Simulation summary

At the r²SCAN+D3(BJ) level, a two-dimensional crystal of ordered MoS1.5Se0.5 (P21/m) (1 ML) shows a cleavage energy of 0.44 J/m2.

At the PBEsol level, a (100) slab of TiGeSi (Fdd2) (4.9 Å thick film) shows a work function of 4.76 eV.

At the SCAN level, Nb6AlAu (Pm-3) (remark: doubtful) shows a density of states within about 0.4 eV of the Fermi level of 1.210 states/eV per atom.

At the PBEsol level, Ta5Nb (P2/m) shows a lowest optical phonon at the zone centre (negative if imaginary) of 64.31 cm⁻¹.

At the PBE level, PbCdSeTe (R3m) shows a volume of 29.3 Å³/atom.

According to PBEsol, a neutral Al vacancy (next to 10 Al and 2 Ni) in Ni2Al5 (C2/m) (28-atom cell, Ni-rich) has a defect formation energy of 0.53 eV.

At the revPBE level, a (110) film of Li2GaPTe (about 10 Å thick (on the ordered crystal's own axes)) shows a work function of 4.40 eV.

According to r2SCAN, ZrGeO4 (Cmmm) has a mean electron mass of 0.41 m_e.

At the PBEsol level, SrAgNiAs2 (I-4m2) shows a bulk modulus of 81 GPa.

According to PBEsol, a (100) slab of Ni2InBi (Pmn21) (6.0 Å thick film) has a mean distance to the nearest neighbour of 2.549 Å, a distance between the film's outermost nuclei of 4.544 Å and a shortest distance between two atoms of 2.466 Å.

According to HSE06, a neutral P vacancy in Al5PAs4 (R3m) (40-atom cell) (remark: doubtful) has a net spin moment of the cell of 0.500 μB and a largest spin moment on one atom of 0.036 μB.

At the BLYP level, CaFe2As2 (Fmmm) (remark: doubtful) shows a computed band gap of 0.00 eV.

At the PBE+D3(BJ) level, P substituting for Se (site 2 of 4) in NbW3S4Se4 (P3m1) (8.33% P) shows a density of states within about 0.4 eV of the Fermi level of 0.224 states/eV per atom.

According to PBE+D3(BJ), a two-dimensional crystal of gamma-GaSe (R3m) (thickness of 4 layers) has a mean distance to the nearest neighbour of 2.467 Å, a height between the outermost atoms of 28.64 Å and a mean spacing of the layers of 7.936 Å.

According to SCAN, Rh3Al (P63/mmc) has a density of states within about 0.4 eV of the Fermi level of 0.838 states/eV per atom.

At the PBE level, a (110) slab of IrRhNiAl3 (P4mm) (6.3 Å thick film) shows a density of states within about 0.2 eV of the Fermi level of 0.453 states/eV per atom.

At the LDA level, a two-dimensional crystal of GeSb2SeTe3 (R3m) (thickness of 2 layers) (remark: doubtful) shows a work function of 5.23 eV.

At the LDA level, a two-dimensional crystal of ordered W0.25Mo0.75S2 (Cm) (thickness of 2 layers) (remark: doubtful) shows an ionization energy of 5.62 eV.

At the r²SCAN+rVV10 level, a (100) slab of TiNiSi2 (Pmn21) (3.8 Å thick film) shows a density of states within about 0.2 eV of the Fermi level of 0.522 states/eV per atom.

According to PBE0@PBE, the (010) surface of LaTaO4 (C2/c) (5.7 Å film) has an ionization energy of 8.41 eV.

According to r2SCAN, In substituting for Hg in defect chalcopyrite HgGa2S4 (I-4) (1 in 5) has a lattice constant a of 5.655 Å, a lattice constant c of 10.16 Å, a mean distance from the doped site to its 4 nearest neighbours of 2.557 Å and a change in volume per atom of 1.493 %.

According to vdW-DF-cx, Pt4O4SeS3 (P3m1) has a volume of 14.1 Å³/atom.

At the HSE03 level, Ga substituting for Zn in ZnAl2O4 spinel (Fd-3m) (25% Ga) (remark: doubtful) shows a net spin moment of the cell of 0.500 μB and a largest spin moment on one atom of 0.185 μB.

According to HSE06, a (010) slab of Zn2CdHg3Te6 (Cm) (6.7 Å thick film) has a computed band gap of 2.30 eV.

According to AM05, TiNbC2 (P2/m) has a density of states within about 0.4 eV of the Fermi level of 0.308 states/eV per atom.

According to HSE06@PBE, a (10-10) slab of KTlCl2 (P-3m1) (15.0 Å thick film) has an ionization energy of 6.79 eV.

At the PW91 level, Hf substituting for Ti in TiNbSi4 (F222) (1 in 6) shows a density of states within about 0.4 eV of the Fermi level of 0.271 states/eV per atom.

According to rev-vdW-DF2, GeBi2Se2Te2 (R3m) has a lattice constant a of 4.230 Å, a lattice constant c of 40.18 Å, a density of 7.231 g/cm³, a mean distance to the nearest neighbour of 2.937 Å and a mean spacing of the layers of 13.39 Å.

At the PBE level, a (100) slab of Ge2Si (I-4m2) (6.0 Å film with H-terminated surfaces) shows an electron affinity of 3.22 eV.

According to PBEsol, Sn3GeTe4 (R3m) (remark: doubtful: the gap is so narrow that the bands may be crossed or inverted) has a computed band gap of 0.08 eV.

At the HSE06 level, a (010) slab of Mg2CdHg2S2Te3 (Cm) (6.5 Å thick film) shows an electron affinity of 3.50 eV.

As measured, Ca3P2O8 (R-3m) has a volume of 11.42 Å³/atom (diffraction). According to MACE-MPA-0+D3(BJ) (machine-learned potential), tuite (Ca3P2O8) has a volume of 11.5 Å³/atom.